{"formula": "K2AuSb", "sg": "Cmcm, no. 63", "xc": "HSE06", "theoretical smallest valence-to-conduction band separation at the same k-point [eV]": 1.58, "mass density [g/cm^3]": 4.76, "ΔE vs. competing phases [meV atom⁻¹]": -45}
{"formula": "YHSe", "sg": "P-6m2, no. 187", "xc": "HSE06", "theoretical smallest valence-to-conduction band separation at the same k-point [eV]": 2.73, "mass density [g/cm^3]": 5.66, "ΔE vs. competing phases [meV atom⁻¹]": -91}
{"formula": "Lu4O4TeSe", "sg": "P4/mmm", "xc": "rev-vdW-DF2", "theoretical smallest valence-to-conduction band separation at the same k-point [eV]": 1.36}
{"formula": "Hg2Pd2Se3S", "sg": "P1", "xc": "HSE06", "theoretical smallest valence-to-conduction band separation at the same k-point [eV]": 1.86}
{"formula": "TlRhSnBr6", "sg": "R3, no. 146", "xc": "HSE06", "theoretical smallest valence-to-conduction band separation at the same k-point [eV]": 2.53}
{"formula": "CoAuSe2Br4", "sg": "C2", "xc": "r²SCAN+rVV10", "theoretical smallest valence-to-conduction band separation at the same k-point [eV]": 0.99}
{"formula": "NaCaBiF6", "sg": "P3, no. 143", "xc": "r2SCAN", "theoretical smallest valence-to-conduction band separation at the same k-point [eV]": 6.01}
{"formula": "CsK2Sb", "sg": "Fm-3m", "xc": "HSE06", "theoretical smallest valence-to-conduction band separation at the same k-point [eV]": 1.77, "measured": "band gap 1.0 eV (cubic, p-type photocathode)"}
{"formula": "MnNb2S4", "sg": "Pnnm", "xc": "r²SCAN+rVV10", "theoretical smallest valence-to-conduction band separation at the same k-point [eV]": 0.75}
{"formula": "MnMo2O4", "sg": "Fd-3m, no. 227", "xc": "r²SCAN+U", "theoretical smallest valence-to-conduction band separation at the same k-point [eV]": 2.74}
{"formula": "NaLu2HF6", "sg": "P1, no. 1", "xc": "HSE06", "theoretical smallest valence-to-conduction band separation at the same k-point [eV]": 6.49, "mass density [g/cm^3]": 6.68, "ΔE vs. competing phases [meV atom⁻¹]": 31}
{"formula": "Ti(TeO3)2", "sg": "P3, no. 143", "xc": "HSE06", "theoretical smallest valence-to-conduction band separation at the same k-point [eV]": 4.30}
{"formula": "stannite Cu2CdSnS4", "xc": "HSE06", "theoretical smallest valence-to-conduction band separation at the same k-point [eV]": 1.07, "measured": "band gap 1.38 eV"}
{"formula": "Mg2ZnBeSe4", "sg": "I-4, no. 82", "xc": "r²SCANh", "theoretical smallest valence-to-conduction band separation at the same k-point [eV]": 3.70, "mass density [g/cm^3]": 3.98, "ΔE vs. competing phases [meV atom⁻¹]": 32}
{"formula": "MgCdB2O5", "sg": "P1", "xc": "HSE06", "theoretical smallest valence-to-conduction band separation at the same k-point [eV]": 4.65}
{"formula": "TlBS3", "sg": "P21/c", "xc": "HSE06", "theoretical smallest valence-to-conduction band separation at the same k-point [eV]": 2.74}
{"formula": "MgCdSi2P4", "sg": "Pc, no. 7", "xc": "HSE06", "theoretical smallest valence-to-conduction band separation at the same k-point [eV]": 2.49}
{"formula": "Cs2TiP2", "sg": "Ibam", "xc": "PBE", "theoretical smallest valence-to-conduction band separation at the same k-point [eV]": 0.44}
{"formula": "chalcopyrite ZnGeN2", "xc": "HSE06", "theoretical smallest valence-to-conduction band separation at the same k-point [eV]": 3.04, "measured": "ZnGeN2 (orthorhombic, Pna21): band gap 3.3 eV (direct)"}
{"formula": "Cu2CdHfTe4", "sg": "P-42m, no. 111", "xc": "HSEsol", "theoretical smallest valence-to-conduction band separation at the same k-point [eV]": 1.84, "mass density [g/cm^3]": 6.34}
{"formula": "Cs2TeAt6", "sg": "Fm-3m, no. 225", "xc": "HSE06", "theoretical smallest valence-to-conduction band separation at the same k-point [eV]": 1.49}
{"formula": "HfAs2O7", "sg": "R-3", "xc": "HSE06", "theoretical smallest valence-to-conduction band separation at the same k-point [eV]": 6.42, "mass density [g/cm^3]": 4.20, "ΔE vs. competing phases [meV atom⁻¹]": 23}
{"formula": "BaLu2PdO5", "sg": "P4/mbm, no. 127", "xc": "HSE06", "theoretical smallest valence-to-conduction band separation at the same k-point [eV]": 3.89}
{"formula": "ZnFe2F8", "sg": "C2/m", "xc": "r²SCAN+U", "theoretical smallest valence-to-conduction band separation at the same k-point [eV]": 3.00}
{"formula": "K2SnSiTe4", "sg": "I-42m, no. 121", "xc": "HSE06", "theoretical smallest valence-to-conduction band separation at the same k-point [eV]": 1.82}
{"formula": "CuNbO3", "sg": "R3c, no. 161", "xc": "HSE06", "theoretical smallest valence-to-conduction band separation at the same k-point [eV]": 1.84, "measured": "CuNbO3 (C2/m): smallest direct gap 2.09 eV (powder, diffuse reflectance)"}
{"formula": "Cs2AuSn2", "sg": "I-4, no. 82", "xc": "HSE06", "theoretical smallest valence-to-conduction band separation at the same k-point [eV]": 1.25}
{"formula": "Cs2AgCuO2", "sg": "Amm2", "xc": "HSE06", "theoretical smallest valence-to-conduction band separation at the same k-point [eV]": 2.30}
{"formula": "Cs6PtSeI2", "sg": "P21/m", "xc": "HSE06", "theoretical smallest valence-to-conduction band separation at the same k-point [eV]": 2.67}
{"formula": "HfTeSe", "sg": "Cm, no. 8", "xc": "HSE06", "theoretical smallest valence-to-conduction band separation at the same k-point [eV]": 1.48}
{"formula": "LaFeO3", "sg": "P31c, no. 159", "xc": "r²SCAN+U", "theoretical smallest valence-to-conduction band separation at the same k-point [eV]": 2.39}
{"formula": "chalcopyrite AgAlSe2", "sg": "I-42d, no. 122", "xc": "HSEsol", "theoretical smallest valence-to-conduction band separation at the same k-point [eV]": 2.24, "mass density [g/cm^3]": 5.07, "ΔE vs. competing phases [meV atom⁻¹]": -64, "measured": "band gap 2.55 eV, density 5.07 g/cm³ (chalcopyrite, X-ray)"}